DFT results

When LaTi3B (No. 221) is calculated with MACE-MPA-0 (machine-learned potential), the Hill shear modulus is 16.50 GPa, the E_Hill is 45.44 GPa, the elastic constant C11 is 119.4 GPa, the elastic constant C12 is 32.66 GPa, the elastic constant C44 is 7.47 GPa and the ν_VRH is 0.377. We ran MACE-MPA-0+D3(BJ) (machine-learned potential) on Ga3GdO6 (No. 8) and found that its Hill shear modulus is 42.46 GPa and its E_Hill is 114.7 GPa. When Bi2Te3 (No. 166) is calculated with GFN1-xTB (tight binding), the Hill shear modulus is 20.56 GPa, the E_Hill is 56.00 GPa, the elastic constant C11 is 96.38 GPa, the elastic constant C12 is 39.22 GPa, the elastic constant C13 is 63.51 GPa and the elastic constant C33 is 87.26 GPa. In the lab, Bi2Te3 (R-3m) shows a shear modulus of 18 GPa (polycrystal, 300 K, resonant ultrasound), a Young's modulus of 32 GPa, a C11 of 68.5 GPa (280 K, ultrasound), a C12 of 21.8 GPa (280 K, ultrasound), a C13 of 27 GPa (280 K, ultrasound) and a C33 of 47.68 GPa (single crystal, 300 K, sound velocity). We ran Stillinger-Weber (force field) on Cd6S3SeTe2 (No. 25) and found that its Hill shear modulus is 28.84 GPa, its E_Hill is 72.93 GPa, its ν_VRH is 0.264, its speed of sound (longitudinal, polycrystalline) is 4.069 km/s, its vt (polycrystal) is 2.303 km/s and its θD from elastic constants is 250.8 K. When ZnBe3Se4 (No. 215) is calculated with PET-OMat-S (machine-learned potential), the Hill shear modulus is 43.74 GPa, the E_Hill is 108.2 GPa, the elastic constant C11 is 110.4 GPa, the elastic constant C12 is 47.32 GPa, the elastic constant C44 is 54.44 GPa and the ν_VRH is 0.236. We ran PET-OMat-S (machine-learned potential) on WRb2Cl6 (No. 225) (lattice fixed to that of Rb2WBr6) and found that its Hill shear modulus is 1.85 GPa, its E_Hill is 4.84 GPa, its elastic constant C11 is 7.12 GPa, its elastic constant C12 is 2.74 GPa, its elastic constant C44 is 1.65 GPa and its ν_VRH is 0.308. We ran PBEsol on InGaAl2Sb4 (P3m1) (remark: doubtful) and found that its Hill shear modulus is 19.48 GPa, its E_Hill is 51.60 GPa, its elastic constant C11 is 75.58 GPa, its elastic constant C12 is 44.69 GPa, its elastic constant C13 is 24.64 GPa and its elastic constant C33 is 101.5 GPa. We ran MACE-MPA-0+D3(BJ) (machine-learned potential) on CuAu-ordered InAgSe2 and found that its Hill shear modulus is 8.45 GPa, its E_Hill is 23.93 GPa, its elastic constant C11 is 64.75 GPa, its elastic constant C12 is 29.72 GPa, its elastic constant C13 is 44.25 GPa and its elastic constant C33 is 60.75 GPa. When ZnSO4 (F-43m) is calculated with MACE-MPA-0+D3(BJ) (machine-learned potential), the Hill shear modulus is 9.34 GPa, the E_Hill is 26.76 GPa, the elastic constant C11 is 73.55 GPa, the elastic constant C12 is 63.34 GPa and the elastic constant C44 is 13.98 GPa. We ran PBEsol on cubic CdF2 and found that its Hill shear modulus is 30.77 GPa, its E_Hill is 84.45 GPa, its elastic constant C11 is 184.8 GPa, its elastic constant C12 is 72.78 GPa and its elastic constant C44 is 20.13 GPa. In the lab, CdF2 (Fm-3m) shows a shear modulus of 33 GPa, a C11 of 184 GPa (fluorite, single crystal, 295 K), a C12 of 67 GPa (cubic) and a C44 of 21.7 GPa (fluorite, single crystal, 300 K, ultrasonic). We ran PET-OMat-S (machine-learned potential) on Al2CoTi (No. 160) and found that its Hill shear modulus is 19.59 GPa, its E_Hill is 55.31 GPa, its elastic constant C11 is 117.2 GPa, its elastic constant C12 is 93.86 GPa, its elastic constant C13 is 81.57 GPa and its elastic constant C33 is 218.8 GPa. We ran PET-OMat-S (machine-learned potential) on HfZrTaN3 (P3m1) and found that its Hill shear modulus is 116.1 GPa, its E_Hill is 304.6 GPa, its elastic constant C11 is 414.8 GPa, its elastic constant C12 is 174.1 GPa, its elastic constant C13 is 220.7 GPa and its elastic constant C33 is 363.5 GPa. When Cd5CaO6 (No. 189) is calculated with MACE-MPA-0 (machine-learned potential), the Hill shear modulus is 24.51 GPa and the E_Hill is 67.80 GPa. When zinc-blende Si0.5Ge0.5 is calculated with GFN1-xTB (tight binding), the Hill shear modulus is 39.30 GPa, the E_Hill is 100.6 GPa, the ΔE (vs. P3m1 phase) is -6.10 meV atom⁻¹, the ν_VRH is 0.281 and the empirical Vickers hardness estimate is 5.934 GPa. We ran LDA on Sn (No. 139) (remark: doubtful) and found that its Hill shear modulus is 18.43 GPa, its E_Hill is 48.27 GPa, its elastic constant C11 is 61.97 GPa, its elastic constant C12 is 31.56 GPa, its elastic constant C13 is 28.72 GPa and its elastic constant C33 is 80.39 GPa. In experiments on Sn (I41/amd), the shear modulus is 20.8 GPa and the Young's modulus is 44.3 GPa (298 K, commercially pure). We ran PET-OMat-S (machine-learned potential) on NiRuV2Si2 (No. 160) and found that its Hill shear modulus is 61.22 GPa, its E_Hill is 163.1 GPa, its elastic constant C11 is 242.1 GPa, its elastic constant C12 is 121.7 GPa, its elastic constant C13 is 115.1 GPa and its elastic constant C33 is 266.6 GPa.